Simulation summary

Q: What does r2SCAN meta-GGA give for SbAs [R3m] (remark: without LO-TO splitting)?
A: The maximum zone-center phonon frequency (no LO-TO splitting) is 197 cm-1.

Q: What does Stillinger-Weber (force field) give for Hg7S6Se [Imm2] (remark: without LO-TO splitting)?
A: The maximum zone-center phonon frequency (no LO-TO splitting) is 347 cm-1.

Task: estimate the SevenNet-l3i5 (machine-learned potential) result for Cu2TaN2Br [P-6m2] (remark: without LO-TO splitting).
Answer: maximum zone-center phonon frequency (no LO-TO splitting) 443 cm-1

Q: What does PET-OMat-S (machine-learned potential) give for FeSi-type CoSi (biaxially strained by -0.5% in the (001) plane) (remark: without LO-TO splitting)?
A: The maximum zone-center phonon frequency (no LO-TO splitting) is 433 cm-1.
Experiment gives unstrained CoSi (B20 cubic, P213) a highest zone-centre phonon of 423.4 cm⁻¹ (single crystal, 40 K, inelastic neutron scattering).

Task: estimate the DFT-LDA result for a sheet of KI (remark: without LO-TO splitting).
Answer: maximum zone-center phonon frequency (no LO-TO splitting) 130 cm-1

Task: estimate the DFT-LDA result for hexagonal-diamond Ge [P63/mmc] (+1.2% biaxial strain in the (0001) plane) (remark: without LO-TO splitting).
Answer: maximum zone-center phonon frequency (no LO-TO splitting) 284 cm-1
In the lab, unstrained Ge (4-layer polytype, P63/mmc) shows a highest zone-centre phonon of 299 cm⁻¹ (powder, Raman).

Q: What does PBE+D3(BJ) give for YOI [P4/nmm] (remark: without LO-TO splitting)?
A: The maximum zone-center phonon frequency (no LO-TO splitting) is 507 cm-1.

Task: estimate the DFT (PBE) result for hexagonal WN [P-6m2] (remark: without LO-TO splitting).
Answer: maximum zone-center phonon frequency (no LO-TO splitting) 463 cm-1